DFT results

With PBE, we obtain for Pd3NiGe2Si2 [Pm, #6] (+0.75% uniaxial strain along [100]) a density of states within about 0.2 eV of the Fermi level of 0.320 states/eV per atom, an energy relative to the unstrained cell of 0.424 meV/atom and a uniaxial stress, positive in tension of 1.060 GPa.

With PBEsol, we obtain for β-HfMo2O8 [C2/c, #15] (-1% biaxial strain in the (001) plane) a calculated smallest direct gap of 2.944 eV.

Calculations on VSn3S8 [P2/m, #10] (-2.4% uniaxial strain along [010], other dimensions held) with r²SCAN yield a density of states within about 0.4 eV of the Fermi level of 0.255 states/eV per atom, a spin polarisation near the Fermi level of 65.73 % and a largest spin moment on one atom of 1.123 μB.

Calculations on HgSnSeTe [P4/mmm, #123] with vdW-DF-cx yield a formation energy of -0.34 eV per atom.

With LDA, we obtain for Si2CGe [P-4m2] a density of states within about 0.2 eV of the Fermi level of 0.204 states/eV per atom.

With PBE, we obtain for AgAu4Al [P-6m2, #187] a density of states within about 0.2 eV of the Fermi level of 0.292 states/eV per atom.

With non-SCC DFTB (tight binding), we obtain for coesite (SiO2) [C2/c, #15] (-4.5% biaxial strain in the (001) plane) (remark: without LO-TO splitting) a highest zone-center phonon frequency of 1342 cm⁻¹. Experiment gives unstrained SiO2 (P42/mnm) a highest zone-centre phonon of 966.2 cm⁻¹ (Raman).

Calculations on Pt3Al [Pm-3m, #221] with LDA yield a volume of 14.2 Å³ per atom.

Calculations on SrCo4BiO7 [Cmc21, #36] with PBE+U yield a largest spin moment on one atom of 2.630 μB.

Calculations on Nb [Im-3m] with PBEsol yield a bulk modulus of 183 GPa. Experimentally, Nb (Im-3m) has a bulk modulus of 169 GPa (298 K, isothermal, ultrasonic).

With PET-OMat-S (machine-learned potential), we obtain for Ni3Ag3Sn2 [Pm, #6] a volume of 16.0 Å³ per atom.

With PET-OMAD-S (machine-learned potential), we obtain for In7P5As2 [C2, #5] (C2 order with 48% unlike pairs) a volume of 26.2 Å³ per atom.